Simulation summary

Be2PbK2F8 in R-3m was studied in hybrid DFT (HSE06), where its theoretical minimum direct energy gap equals 7.22 eV. Within hybrid DFT (HSE06), PdHo2RaO5 in P4/mbm (remark: 4f levels left out) is found to have a theoretical minimum direct energy gap of 3.90 eV and a theoretical fundamental gap including spin–orbit effects of 3.74 eV. Within r2SCAN+U, Ni4O(PO4)2 in P21/c is found to have a theoretical minimum direct energy gap of 3.17 eV. Within hybrid DFT (HSE06), InGeTe3 in R-3 is found to have a theoretical minimum direct energy gap of 1.23 eV and a theoretical fundamental gap including spin–orbit effects of 0.94 eV. Experiment gives Ag3PS4 (Pmn21) a band gap of 2.43 eV (powder, diffuse reflectance). Within hybrid DFT (HSE06), Ag3PS4 in Pmn21 is found to have a theoretical minimum direct energy gap of 2.21 eV, a volumetric mass density of 4.56 g/cm³ and a decomposition energy (negative if stable) of -30 meV/atom. Within hybrid DFT (HSE06), AlSr2BaO4F in I4/mcm is found to have a theoretical minimum direct energy gap of 6.21 eV. monazite-type CaSeO4 was studied in hybrid DFT (HSE06), where its theoretical minimum direct energy gap equals 5.89 eV. Experiment gives PdPbF4 (I4/mcm) a density of 6.92 g/cm³ (KBrF4 type, X-ray). PdPbF4 in I4/mcm was studied in PBE0, where its theoretical minimum direct energy gap equals 4.19 eV, its volumetric mass density equals 6.78 g/cm³ and its decomposition energy (negative if stable) equals -14 meV/atom. Within hybrid DFT (HSE06), SnF3 in Fm-3m is found to have a theoretical minimum direct energy gap of 4.89 eV, a theoretical fundamental gap including spin–orbit effects of 4.30 eV, a volumetric mass density of 3.50 g/cm³ and a decomposition energy (negative if stable) of -28 meV/atom. As measured, CdGeO3 (diopside type, C2/c) has a density of 5.7 g/cm³ (direct density measurement). ilmenite-type CdGeO3 was studied in HSE06+D3, where its theoretical minimum direct energy gap equals 3.71 eV, its volumetric mass density equals 7.00 g/cm³ and its decomposition energy (negative if stable) equals 5 meV/atom. In experiments on CdS (F-43m), the band gap is 2.42 eV (sphalerite, 298 K) and the density is 4.82 g/cm³ (cubic). zinc blende CdS was studied in hybrid DFT (HSE06), where its theoretical minimum direct energy gap equals 2.10 eV, its theoretical fundamental gap including spin–orbit effects equals 2.07 eV, its volumetric mass density equals 4.70 g/cm³ and its decomposition energy (negative if stable) equals -429 meV/atom. Within hybrid DFT (HSE06), BiErO3 in R3c (remark: 4f levels left out) is found to have a theoretical minimum direct energy gap of 4.49 eV. Bi2Ge3O9 in P63/m was studied in r2SCAN+rVV10, where its theoretical minimum direct energy gap equals 3.64 eV. CrScO3 in R3c was studied in hybrid DFT (HSE06), where its theoretical minimum direct energy gap equals 4.62 eV. Measurements on ZnCu2SiTe4 (stannite, I-42m) find a density of 5.77 g/cm³ (300 K, X-ray). Measurements on ZnCu2SiTe4 (tetragonal, I-42m) find a band gap of 1.47 eV. kesterite-type ZnCu2SiTe4 was studied in HSE06+D3, where its theoretical minimum direct energy gap equals 1.71 eV, its volumetric mass density equals 5.94 g/cm³ and its decomposition energy (negative if stable) equals -10 meV/atom. Experiment gives Al2GaN3 (alloy, P63mc) a band gap of 4.87 eV (film, optical transmittance and reflectance). Al2GaN3 in Cmc21 was studied in hybrid DFT (HSE06), where its theoretical minimum direct energy gap equals 4.80 eV, its volumetric mass density equals 4.29 g/cm³ and its decomposition energy (negative if stable) equals 2 meV/atom. Within hybrid DFT (HSE06), MgSnP2 in I-42d is found to have a theoretical minimum direct energy gap of 2.10 eV. Within hybrid DFT (HSE06), Dy2Pt2O7 in Fd-3m (remark: 4f levels left out) is found to have a theoretical minimum direct energy gap of 3.66 eV and a theoretical fundamental gap including spin–orbit effects of 3.07 eV. Within hybrid DFT (HSE06), Sr2Sb2O7 in Imma is found to have a theoretical minimum direct energy gap of 3.67 eV. Measurements on Li2TiO3 (C2/c) find a density of 3.43 g/cm³. beta-Li2TiO3 in C2/c was studied in hybrid DFT (HSE06), where its theoretical minimum direct energy gap equals 5.04 eV, its volumetric mass density equals 3.46 g/cm³ and its decomposition energy (negative if stable) equals -49 meV/atom. SnSbO2Cl in I4mm was studied in HSE06+D3, where its theoretical minimum direct energy gap equals 2.18 eV, its theoretical fundamental gap including spin–orbit effects equals 2.07 eV, its volumetric mass density equals 6.03 g/cm³ and its decomposition energy (negative if stable) equals 93 meV/atom. Within hybrid DFT (HSE06), CdGdCsTe3 in Cmcm is found to have a theoretical minimum direct energy gap of 2.31 eV. As measured, CoSb3 (Im-3) has a band gap of 0.23 eV (skutterudite). skutterudite CoSb3 was studied in hybrid DFT (HSE06), where its theoretical minimum direct energy gap equals 0.83 eV. Within HSE06+D3, Sc2SeS2 in Immm is found to have a theoretical minimum direct energy gap of 2.48 eV, a volumetric mass density of 3.58 g/cm³ and a decomposition energy (negative if stable) of 27 meV/atom. When BaS3 (P-421m) is measured, the optical gap is 2.6 eV (give or take 0.1, at room temperature, from a Tauc plot of transmittance, on a polycrystalline film). Within hybrid DFT (HSE06), BaS3 in P-421m is found to have a theoretical minimum direct energy gap of 2.47 eV. Within hybrid DFT (HSE06), Nb4CaO10 in P1 is found to have a theoretical minimum direct energy gap of 1.00 eV. As2Se2S in C2/m was studied in HSE06+D3, where its theoretical minimum direct energy gap equals 1.18 eV, its volumetric mass density equals 5.18 g/cm³ and its decomposition energy (negative if stable) equals 27 meV/atom. Sr3CaO4 in Cmmm was studied in hybrid DFT (HSE06), where its theoretical minimum direct energy gap equals 4.83 eV. InLa3Se6 in Cmc21 was studied in r2SCAN+rVV10, where its theoretical minimum direct energy gap equals 2.22 eV. Within hybrid DFT (HSE06), orthorhombic TaLaO4 is found to have a theoretical minimum direct energy gap of 4.94 eV and a theoretical fundamental gap including spin–orbit effects of 4.85 eV. Within hybrid DFT (HSE06), MgAg2SiSeS3 in Cm is found to have a theoretical minimum direct energy gap of 2.42 eV. In experiments on GaLiS2 (Pna21), the band gap is 4.15 eV (orthorhombic Pna21, single crystal, optical absorption). Within hybrid DFT (HSE06), beta-NaFeO2-type GaLiS2 is found to have a theoretical minimum direct energy gap of 4.30 eV.